First-principles data

formula	symmetry	case	functional	remark	result	experiment
B3 ZnO	-	at 9 GPa	HSE06@PBE	-	computed band gap 2.59 eV	ZnO (zinc blende, F-43m) at ambient pressure: band gap = 3.27 eV
Rb	Im-3m	at 4.5 GPa	r²SCAN	-	phonon-limited resistivity at 300 K 9.6 μΩ cm	Rb (bcc, Im-3m) at ambient pressure: resistivity = 12.5 μΩ cm (293 K)
TaCo2Al	P4/mmm	-	MACE-MPA-0 (machine-learned potential)	doubtful: it relaxed to a cell whose proportions differ from the given one's by over 8%; without LO-TO splitting	highest zone-center phonon frequency 311 cm-1	-
CdPt	P-6m2	-	PET-OMAD-S (machine-learned potential)	without LO-TO splitting	highest zone-center phonon frequency 192 cm-1	-
cubic K3Bi	-	at 1 GPa	DFT-LDA	-	mean electron effective mass 0.09 m_e	-
GaAl2N3	I-4m2	-	GGA-PBEsol	without LO-TO splitting	highest zone-center phonon frequency 766 cm-1	-
rock-salt ScSb	Fm-3m	at 1.5 GPa	GGA-PBEsol	-	bulk modulus 78 GPa	ScSb (Fm-3m): bulk modulus = 58 GPa (powder, synchrotron X-ray diffraction under pressure)
rock salt CaS	Fm-3m	-	GGA-PBE	-	mean electron effective mass 0.42 m_e	-
SrGaGeH	P3m1	+0.5% biaxial strain in the (0001) plane	GGA-PBEsol	-	strain normal to the (0001) plane -0.329 %	-
D022 VAl3	-	+1.5% uniaxial strain along [110]	DFT-LDA	-	mean Fermi velocity 2.157 10⁵ m/s; energy relative to the unstrained cell 3.004 meV/atom; uniaxial stress, positive in tension 4.483 GPa	-
Ca2ZnN2	I4/mmm	-	GW (G₀W₀@PBE)	-	computed band gap 1.51 eV	band gap = 1.6 eV (crystalline Ca2ZnN2, powder)
cubic SrF2	Fm-3m	-1.6% biaxial strain in the (001) plane	PET-OMat-S (machine-learned potential)	without LO-TO splitting	highest zone-center phonon frequency 287 cm-1	unstrained SrF2 (fluorite, Fm-3m): highest zone-centre phonon = 383 cm⁻¹ (300 K)
BaSi	Cmcm	-	RPBE	-	density of states within about 0.2 eV of the Fermi level 0.301 states/eV per atom; mean Fermi velocity 3.441 10⁵ m/s	-
AlB2-type YB2	-	-1% uniaxial strain along [11-20]	MACE-MPA-0 (machine-learned potential)	-	volume 11.9 Å³/atom	unstrained YB2 (P6/mmm): volume = 12.12 Å³/atom (diffraction)
Cd2C	Fm-3m	-	PET-MAD-S 1.6 (machine-learned potential)	-	volume 16.5 Å³/atom	-
TaWMo	P3m1	-	AM05	-	formation energy -0.10 eV/atom	-
magnesite (MgCO3)	-	-	MS2	-	mean electron effective mass 1.20 m_e	-
CuAu-I-type GaSb0.5As0.5	-	-	DFT-LDA	-	energy of mixing from GaSb and GaAs in the F-43m structure 31.29 meV/atom	-
AlSb	-	+2.25% uniaxial strain along [111]	HSE06@PBE	-	computed band gap 1.63 eV	unstrained AlSb (F-43m): band gap = 1.6 eV (300 K)
body-centered cubic K	-	-2.4% biaxial strain in the (110) plane	WC	-	density of states within about 0.2 eV of the Fermi level 0.730 states/eV per atom; mean Fermi velocity 8.325 10⁵ m/s; Drude plasma energy (mean over directions) 4.264 eV; resistivity times mean free path, ρλ (mean over directions) 21.44 10⁻¹⁶ Ω m²	unstrained K (Im-3m): plasma energy = 3.84 eV (300 K, extrapolated from infrared, Drude fit from infrared)
GaAl2P2N	I-4m2	-	HSE06@PBE	-	computed band gap 1.21 eV	-
ordered Sc0.5Al0.5N	P3m1	+2.4% biaxial strain in the (0001) plane	DFT-LDA	-	energy relative to the unstrained cell 4.589 meV/atom; mean in-plane stress, positive in tension 1.713 GPa	-
LiLa	P4/mmm	-	GGA-PBE	-	density of states within about 0.4 eV of the Fermi level 1.432 states/eV per atom; shear modulus (Hill average) 10.80 GPa; Young's modulus (Hill average) 27.96 GPa; Poisson's ratio (Hill average) 0.295; longitudinal speed of sound in a polycrystal 3.000 km/s; transverse speed of sound in a polycrystal 1.619 km/s	-
Sr3NBi	Pm-3m	-	GW (G₀W₀@PBE)	-	computed smallest direct gap 0.536 eV	band gap = 0.89 eV (powder, diffuse reflectance)
ZnSe	-	at 2 GPa	GGA-PBEsol	-	bulk modulus 75 GPa	ZnSe (F-43m) at ambient pressure: bulk modulus = 59.5 GPa
InAuPdAg	P3m1	-	SevenNet-0 (machine-learned potential)	-	volume 21.3 Å³/atom	-
cubic AlP	-	-	HSE	-	computed smallest direct gap 4.209 eV	smallest direct gap = 3.62 eV (zincblende, 300 K, excitonic gap, photoluminescence)
KCl	-	at 8 GPa	GGA-PBEsol	-	bulk modulus 54 GPa	KCl (NaCl structure, Fm-3m) at ambient pressure: bulk modulus = 17.4 GPa (298 K, adiabatic)
rutile SnO2	P4_2/mnm	-	GGA-PBEsol	-	bulk modulus 192 GPa	bulk modulus = 212.31 GPa (rutile, 298 K, adiabatic, Hill average from single-crystal constants, ultrasonic pulse)
NbRuPtIr	P4mm	-	GGA-PBEsol	-	density 16.16 g/cm³; mean distance to the nearest neighbour 2.664 Å; lattice constant a 2.731 Å; lattice constant c 8.008 Å; mean distance from the Ir site to its 12 nearest neighbours 2.727 Å	-
LiGaS2	I-42d	-	r²SCAN	-	mean electron effective mass 0.37 m_e	-
CaPb	P4/mmm	-	WC	doubtful: it includes the strain energy of another functional's geometry	energy of mixing from Ca and Pb in the Fm-3m structure -593.7 meV/atom	-